Formula  Space group  Case  Functional  Calculated band gap [eV]  measured
ZrNbO3N  P21  -  r2SCAN  2.85  -
GaTaO<sub>3</sub>  No. 160  -  r2SCAN  1.55  -
Rb<sub>2</sub>YSbSe<sub>2</sub>S<sub>2</sub>  No. 166  -  G0W0 with spin-orbit coupling  1.63  -
Ti<sub>4</sub>OsCu  No. 65  -  HSE06+D3  0.00  -
Rh<sub>2</sub>Si<sub>2</sub>Se  No. 115  spin polarization neglected  r2SCAN+rVV10  0.00  -
LaNi2Au3Sb4  P21/m  -  r2SCAN+rVV10  0.00  -
FeNb<sub>5</sub>O<sub>14</sub>  No. 12  -  HSE06  2.18  -
Ba<sub>2</sub>WPN<sub>5</sub>  No. 6  -  r2SCAN  2.53  -
ZnAl2Si2  Pmm2  -  r2SCAN  0.00  -
LiBe2AlO4  R3m  -  HSE06  9.04  -
SrZrO<sub>3</sub> (SZO)  No. 148  -  DD-r2SCANH with spin-orbit coupling  7.52  -
TaV5C3  C2/m  -  r2SCAN  0.00  -
FeRh<sub>7</sub>Bi<sub>16</sub>  No. 1  -  r2SCAN+rVV10  0.00  -
BaLaNbVO6  R-3  -  HSE06  1.63  -
Ta<sub>2</sub>NbC<sub>3</sub>  No. 71  -  r2SCAN  0.00  -
LuFe10Ge2  Immm  -  r2SCAN  0.00  -
Ba<sub>2</sub>Sb<sub>2</sub>O<sub>7</sub>  No. 74  -  r2SCAN  1.86  -
WSi<sub>2</sub>O<sub>7</sub>  No. 4  -  r2SCAN+rVV10  2.53  -
Ba2Y2S5  C2/m  -  r2SCAN  2.06  -
V<sub>3</sub>BC<sub>2</sub>  No. 63  -  r2SCAN  0.00  -
TiW<sub>2</sub>O<sub>6</sub>  No. 31  -  r2SCAN+U  0.56  -
simple cubic bismuth  No. 221  -  r2SCAN+rVV10  0.00  Bi (phase not stated): band gap = 0.8 eV (monolayer, planar honeycomb bonded to SiC(0001), topologically nontrivial gap)
Sr<sub>3</sub>O<sub>2</sub>(SO<sub>4</sub>)  No. 36  -  r2SCAN  3.01  -
NaLiMn<sub>2</sub>As<sub>2</sub>  No. 129  -  r2SCAN  0.83  -
Fe<sub>2</sub>Pt<sub>3</sub>Si  No. 12  -  r2SCAN  0.00  -
Sr4Fe6O12Te  I-43m  -  HSE06  3.43  -
NaScTe<sub>2</sub>  No. 164  -  HSE06  1.42  NaScTe2 (R-3m): band gap = 1.2 eV (powder, optical absorption)
CaSnCl<sub>6</sub>  No. 148  -  r2SCAN  3.30  -
ScHf2N  C2/m  -  r2SCAN  0.00  -
ZrO<sub>2</sub> (zirconium dioxide)  No. 12  -  HSE06  6.03  ZrO2 (phase not stated): band gap = 5.8 eV (gate oxide)
Cu<sub>2</sub>MnIn<sub>2</sub>V<sub>4</sub>O<sub>16</sub>  No. 12  -  r2SCAN+U  0.70  -
MnCo<sub>3</sub>Ga<sub>2</sub>  No. 65  -  r2SCAN  0.00  -